compound  expt.  functional  volume [Å3/atom]
osbornite (TiN)  volume = 9.51 Å³/atom (diffraction)  PBE+SOC  9.6